First-principles data

## amorphous 1:3:2 indium-gallium-zinc oxide, In atom (with a share of the trapped electrons; neighbours O at 2.15, 2.22, 2.23 and 2.36 Å; nearest metal Zn at 2.52 Å; 2.73 Å from the defect) at an O vacancy holding one H (charge -1; as H on metal; the missing O was bonded to 1 In, 1 Ga and 2 Zn; nearest metals Ga at 1.5 Å, Zn at 1.9 Å, Zn at 2.6 Å, In at 2.7 Å and Ga at 3.6 Å)
HSE06 on r²SCAN geometries results
remark: such values missed their lab check, which had only other elements; a learned potential made the glass; it may ionize in a larger cell; metals trap two of the electrons, and in HSE06 such forms are almost never as stable as charge +1
C_Q (e²qQ/h) of ¹¹⁵In: -292 MHz
ηQ: 0.41

## oxidation of the Ge–H bond in the germanium cluster model Ge(GeH3)2F-H by HO2⁻ in water, explicit solvation by 3 extra waters, 1 molar etchant, oxidation in more than one elementary step
ωB97M-V/SMD//B3LYP-D4 results
remark: this method missed its lab check; the change with temperature is unreliable; probably too high, as this functional overestimates saddles with a long O-O bond; ωB97M-V's barriers for Ge and SiGe are far above those from measured etch rates
activation free energy at 80 °C (largest rise from the reactants or any earlier minimum): 121.6 kJ mol⁻¹
log10 k (Eyring, per bond, k in s⁻¹, 80 °C, 1 M etchant): -5.1

## amorphous SiO2 surface with an OH density of 4.1 nm⁻², reaction O-SiH(NMe2)2* + H2O → O-SiH(NMe2)(OH)* + HNMe2 (co-reactant's ligand exchange; following O-H* + SiH(NMe2)3 → O-SiH(NMe2)2* + HNMe2; the grafted Si is bonded to one O of the surface), in-plane supercell area 1.45 nm²
rev-vdW-DF2//r²SCAN+rVV10 results
remark: not checked against measurements; one patch of a glass that a learned potential made
adsorption energy before reaction (negative if bound): -0.49 eV
reaction energy with both reactants and products at infinite separation: -0.23 eV

## the reaction CNH2* → CNH* + H* on Ni/Si-terminated NiSi(010) (axes b < a < c)
optB88-vdW//rev-vdW-DF2 results
remark: not checked against measurements
ΔE_rxn (species adsorbed separately): 0.10 eV

## titanium monoaluminide (P4/mmm), randomly distributed Ti_Al substitutional defects, c = 11.8/100 per lattice site, or 24% relative to Al sites only
LDA on PBEsol geometries results
N(EF): 1.0 states/(eV atom)

## gas-phase Br⁻ elimination from SeBr(NH2)⁻ (a complex of weakly interacting fragments) to form Se(NH2)
ωB97M-V//ωB97X-D3(BJ) results
remark: not checked against measurements
dissociation energy at 0 K: 0.63 eV

## gas-phase dissociation GeMe3(O2CH) → GeMe3 + O2CH
r²SCAN-D4//ωB97X-D3(BJ) results
remark: not checked against measurements
BDE(0 K): 4.21 eV

## Ir(MeCp)(chd) adsorbed on Ir(111) precovered with 3.7 NH per nm², 1.61 nm² cell, chd: 1,3-cyclohexadiene
rev-vdW-DF2 results
remark: the search may have missed a lower arrangement of the layer
longest Ir-C bond length in the adsorbate: 2.27 Å
longest C-C bond length in the adsorbate: 1.53 Å

## Si3Ge (P-4m2) doped with arsenic to 1.9×10²⁰ cm⁻³ (1.56% of the germanium sites), atomically ordered alloy, neutral dopants on a regular lattice, r2SCAN cell of the dopant-free crystal, SOC off
LAK on r²SCAN geometries results
remark: not checked against measurements
impurity scattering potential for electrons (rms matrix element times cell volume) at q = 0.40 Å⁻¹ and 0.20 eV from the conduction band edge: 65 eV Å³

## tantalum trialuminide (I4/mmm), Al_Ta–V_Ta defect complex, Al3Ti-type structure
r²SCAN + transition-state theory with r²SCAN vibrations results
remark: this method missed its lab check on diffusion in compounds
log10 Dd ∥ c (defect diffusivity in cm²/s, T = 300 °C): -50.1

## perovskite-type BaSnO3, Imma phase under -2% (110) epitaxial strain
GGA-PBEsol results
remark: not checked against measurements; functionals give different space groups
lowest zone-centre optical mode frequency (20-atom cell, LO–TO splitting neglected): 76 cm-1
highest long-wavelength optical phonon frequency (20-atom cell, no longitudinal-transverse splitting): 760 cm-1

## one V atom on free-standing monolayer 1H-MoS2 with two neighbouring empty S columns
HSE06+rVV10 on r²SCAN+rVV10 geometries results
remark: not checked against measurements; assumes that the spin changes freely; leaving the opening costs more
cross-layer diffusion barrier from the global-minimum site: 1.34 eV

## gaseous AsBr2, name: arsenic dibromide
binary-encounter-Bethe (BEB) theory on Hartree-Fock orbitals with an ωB97M-V threshold results
remark: not checked against measurements
total electron impact ionisation cross-section at 10 eV: 0.199 Å²
total electron impact ionisation cross-section at 12 eV: 0.729 Å²
total electron impact ionisation cross-section at 15 eV: 2.68 Å²
total electron impact ionisation cross-section at 20 eV: 5.75 Å²
total electron impact ionisation cross-section at 30 eV: 9.27 Å²
total electron impact ionisation cross-section at 50 eV: 11.5 Å²

## SiH adsorbed on Rh(211) precovered with 20.6 Si per nm², 1.07 nm² cell
rev-vdW-DF2 results
remark: the surface itself rearranges; the layer rearranges into a lower form than its reference; the layer has a lower arrangement that the search missed
minimum Si-Si bond length between adsorbate and surface: 2.38 Å
d(Si–H) in the adsorbate: 1.50 Å

## Li2Pd3B (P4332)
r2SCAN meta-GGA results
a-axis length: 6.771 Å
experimental value: a = 6.753 Å (diffraction)

## zinc-blende Si0.5Ge0.5, (V_{Si}–Ga_{Si}) defect complex, chemically ordered alloy, total spin moment of 1 μ_B in the -2 charge state and 0 μ_B in the -3 charge state
DD-r²SCAN results
remark: the same atoms are lower as another defect; the pair isn't bound at some charges; such values missed their lab check
Franck–Condon energy EFC in final charge state -2, from the ground-state geometry of initial charge state -3: 0.13 eV
electron–phonon coupling strength (Huang–Rhys factor) in charge state -2, from the geometry of charge state -3: 9.2
effective phonon energy ħΩ in charge state -2, along the -2/-3 configuration coordinate: 14 meV
Franck–Condon energy EFC in final charge state -3, from the ground-state geometry of initial charge state -2: 0.14 eV
electron–phonon coupling strength (Huang–Rhys factor) in charge state -3, from the geometry of charge state -2: 9.4
effective phonon energy ħΩ in charge state -3, along the -2/-3 configuration coordinate: 15 meV